Task: estimate the r2SCAN+rVV10 result for Mg2Hg2SSe3 [R3m, #160].
Answer: effective mass of electrons 0.07 m0

Q: What does r2SCAN give for beta-mercury(II) sulfide (-2.4% uniaxial strain along [111])?
A: The calculated band gap is 0.00 eV.
When HgS (F-43m) is measured, the optical gap is 0.54 eV (film, absorption edge from transmission and reflection).

Task: estimate the HSE06 result for La2YScO6 [P21/c, #14] (+0.8% biaxial strain in the (001) plane).
Answer: longest Y–neighbour distance in the first coordination sphere 2.256 Å and ε_zz (z normal to the (001) plane) -0.739 %

Task: estimate the PBE0 result for LaScAl2O6 [P-3m1, #164] (+1.5% uniaxial strain along [11-20], other dimensions held).
Answer: calculated direct gap E_g,dir 6.081 eV and optical transition energy (median) 11.76 eV

Q: What does r2SCAN+D3(BJ) give for Si6H14O5 [C2] (at 3 GPa)?
A: The mean atomic volume is 10.0 Å³/atom.

Task: estimate the rev-vdW-DF2 result for SiSb4Te7 [P-3m1, #164].
Answer: enthalpy of formation -0.07 eV/atom

Q: What does r2SCAN give for RbNaSc2S4 [P-6m2]?
A: The directionally averaged hole effective mass (harmonic mean) is 0.588 m0.

Task: estimate the PBEsol result for VCuZn2 [P4/mmm, #123] (remark: not the ground state).
Answer: enthalpy of formation 0.06 eV/atom

Q: What does r2SCAN give for WCo4Rh4 [Cm] (-1% biaxial strain in the (100) plane)?
A: The density of electronic states g(E) within roughly 0.2 eV on either side of the Fermi level is 1.033 states/eV per atom, the degree of spin polarisation around E_F is -44.85 % and the largest local magnetic moment (spin contribution) is 1.889 μ_B.

Q: What does EAM (force field) give for FePd4Ni4 [C2/m, #12]?
A: The Hill-averaged shear modulus G_H is 47.04 GPa, the aggregate Young's modulus Y (VRH) is 128.2 GPa, the ν_H is 0.363, the longitudinal wave velocity of the polycrystalline aggregate is 4.632 km s⁻¹, the S-wave velocity of the polycrystalline material is 2.148 km s⁻¹ and the Θ_D (elastic) is 306.6 K.

Task: estimate the r2SCAN result for Co7Ni2Cu [P3m1, #156] (at 4 GPa).
Answer: density of electronic states g(E) within roughly 0.2 eV on either side of the Fermi level 0.652 states/eV per atom, degree of spin polarisation around E_F -60.87 % and largest local magnetic moment (spin contribution) 1.844 μ_B

Q: What does r2SCAN+D3(BJ) give for C4H8CuN2O4 [P21/c, #14] (at 4 GPa)?
A: The mean atomic volume is 7.1 Å³/atom.
Experiment gives C4H8CuN2O4 (P21/c) at ambient pressure a volume of 8.43 Å³/atom (298 K, diffraction).

Task: estimate the r2SCAN result for Cs2TlI3 [Immm, #71].
Answer: mean atomic volume 53.6 Å³/atom

Task: estimate the LDA result for SnGeS2 [P4/mmm].
Answer: enthalpy of formation -0.37 eV/atom

Task: estimate the PBEsol result for CdPb5S2Se4 [P1] (on the lattice of CdHg5S2Se4) (remark: doubtful).
Answer: directionally averaged hole effective mass (harmonic mean) 0.528 m0

Q: What does rev-vdW-DF2 give for HfTiVTe6 [P3m1, #156]?
A: The mean atomic volume is 27.0 Å³/atom.